DFT results

[r²SCAN] FeB2 in Pnma, at 10 GPa: mean atomic volume = 6.9 Å3/atom; vs measured: FeB2 (P6/mmm) at ambient pressure: volume 8.12 Å³/atom (diffraction)
[r²SCAN] rhombohedral ordered BaGa0.5Al0.5 in R3m, no. 160: mean atomic volume = 40.6 Å3/atom
[AM05] orthorhombic CaMg2La in Immm, no. 71: mean atomic volume = 30.2 Å3/atom
[GGA-PBEsol] tetragonal Ba2Cu2CoO2S2 in I4/mmm, no. 139, at 9 GPa: mean atomic volume = 15.0 Å3/atom
[HSE] Ag2HgSnS4 in I-42m, +1% uniaxial strain along [001]: mean atomic volume = 25.0 Å3/atom
[GGA-PBEsol] L12 Cu3Pt: mean atomic volume = 12.3 Å3/atom
[DFT-LDA] orthorhombic MgCdZn3O5 in Imm2, no. 44: mean atomic volume = 12.2 Å3/atom
[HSE] trigonal In2BP2Sb in P3m1, no. 156: mean atomic volume = 23.6 Å3/atom
[SCAN+rVV10] trigonal HfZrTi2S8 in P3m1, no. 156: mean atomic volume = 20.8 Å3/atom
[optPBE-vdW] orthorhombic ZnCd2Se3 in I212121, no. 24: mean atomic volume = 25.0 Å3/atom
[r²SCAN] rhombohedral BaCaAuGa in R3m, no. 160: mean atomic volume = 34.5 Å3/atom
[MACE-MPA-0 (machine-learned potential)] hexagonal BaPt3Ag2 in P6/mmm, no. 191: mean atomic volume = 20.8 Å3/atom
[r²SCAN] tetragonal Al2GeS in I-42d, no. 122, biaxial ε∥ = -1.5%, (110) plane: mean atomic volume = 21.4 Å3/atom
[optB88-vdW] Zr3TaC4 in Cmmm: mean atomic volume = 12.6 Å3/atom
[vdW-DF3-opt2] rhombohedral LaInS2 in R-3m, no. 166: mean atomic volume = 33.5 Å3/atom
[GGA-PBEsol] tetragonal BeCdO2 in I-42d, no. 122, at 12 GPa: mean atomic volume = 9.6 Å3/atom
[GGA-PBEsol] orthorhombic ordered AlAs0.25Sb0.75 in Amm2, no. 38, at 3 GPa: mean atomic volume = 26.4 Å3/atom
[r2SCAN+SOC] tetragonal Hf2Mo in I4/mmm, no. 139: mean atomic volume = 19.8 Å3/atom
[HSEsol] orthorhombic CaMgAu2Al in F222, no. 22: mean atomic volume = 20.9 Å3/atom
[r²SCAN] trigonal LiLuSeTe in P3m1, no. 156: mean atomic volume = 27.3 Å3/atom
[r2SCAN+rVV10] In2SbBi in P-4m2: mean atomic volume = 36.4 Å3/atom
[rSCAN] cubic BaSrIn in F-43m, no. 216: mean atomic volume = 47.7 Å3/atom
[PET-MAD-S 1.6+D3(BJ) (machine-learned potential)] AlSb in P42/mnm, -1% uniaxial strain along [110]: mean atomic volume = 30.3 Å3/atom; vs measured: unstrained AlSb (F-43m): volume 28.86 Å³/atom (diffraction)
[HSE] rhombohedral NaBiSeTe in R3m, no. 160: mean atomic volume = 29.8 Å3/atom
[GGA-PBEsol] trigonal YAgSe2 in P3m1, no. 156: mean atomic volume = 25.2 Å3/atom
[GGA-PBEsol] orthorhombic CoPt2 in Immm, no. 71: mean atomic volume = 13.7 Å3/atom
[r²SCAN] trigonal Mg2TaO3 in P-3m1, no. 164: mean atomic volume = 9.7 Å3/atom
[DFT-LDA] CsPbCO3F in P-6m2, +1.5% biaxial strain in the (0001) plane: mean atomic volume = 17.1 Å3/atom; vs measured: unstrained CsPbCO3F (P-6m2): volume 18.35 Å³/atom (293 K, diffraction)
[GGA-PBEsol] trigonal CdHg5S4Te2 in P3m1, no. 156, +1% [11-20] uniaxial strain: mean atomic volume = 28.2 Å3/atom
[GGA-PBEsol] tetragonal Cu2PS4 in I-42m, no. 121, biaxial ε∥ = +2.4%, (001) plane: mean atomic volume = 18.9 Å3/atom
[r²SCAN] tetragonal CaMgRh2N2 in P4/mmm, no. 123: mean atomic volume = 14.3 Å3/atom
[GGA-PBEsol] tetragonal Zr3Sc3Ru2Pd4 in I4/mmm, no. 139, biaxial ε∥ = +0.8%, (110) plane: mean atomic volume = 17.4 Å3/atom